{"formula": "RaTi6O13", "sg": "P-1", "xc": "r2SCANh", "enthalpy of formation [eV atom⁻¹]": -3.4}
{"formula": "InSnO2", "sg": "R-3m", "xc": "r²SCAN", "enthalpy of formation [eV atom⁻¹]": -1.4}
{"formula": "Chevrel-phase Mo3S4", "xc": "r²SCAN", "enthalpy of formation [eV atom⁻¹]": -0.8}
{"formula": "BaCu2O2", "sg": "I41/amd", "xc": "r²SCAN", "enthalpy of formation [eV atom⁻¹]": -1.5}
{"formula": "Cd2SnSiN4", "sg": "Pmn21", "xc": "HSE06", "enthalpy of formation [eV atom⁻¹]": -0.1}
{"formula": "Ba3Al2Ge3", "sg": "P-62m", "xc": "r²SCAN", "enthalpy of formation [eV atom⁻¹]": -0.6}
{"formula": "Ca2V2O7 (calcium pyrovanadate)", "sg": "P-1", "experimental value": "formation enthalpy -3083 kJ/mol (298 K, Kubaschewski's thermochemical tables)", "xc": "HSE06", "enthalpy of formation [eV atom⁻¹]": -2.9}
{"formula": "CaAl2Sb2O7", "sg": "R32", "xc": "HSE06", "enthalpy of formation [eV atom⁻¹]": -2.4}
{"formula": "Ag2Ta4O11", "sg": "R-3c", "xc": "r²SCAN", "enthalpy of formation [eV atom⁻¹]": -2.6}
{"formula": "SrCu2O2", "sg": "I41/amd", "xc": "r²SCAN", "enthalpy of formation [eV atom⁻¹]": -1.5}
{"formula": "Y6C2O2N", "sg": "C2/m", "xc": "HSE06", "enthalpy of formation [eV atom⁻¹]": -1.7}
{"formula": "In5SnSb3Te", "sg": "P1", "xc": "r²SCAN", "enthalpy of formation [eV atom⁻¹]": -0.2}
{"formula": "Y2CdPb3", "sg": "Cmmm", "xc": "r²SCAN", "enthalpy of formation [eV atom⁻¹]": -0.5}
{"formula": "TiCrIr2B2", "sg": "P-62m", "xc": "r²SCAN", "enthalpy of formation [eV atom⁻¹]": -0.7}
{"formula": "Fe2Zn", "sg": "I4/mmm", "xc": "r2SCAN+rVV10", "enthalpy of formation [eV atom⁻¹]": 0.0}
{"formula": "Hf2Ta2Al3", "sg": "P6/mmm", "xc": "r²SCAN", "enthalpy of formation [eV atom⁻¹]": -0.4}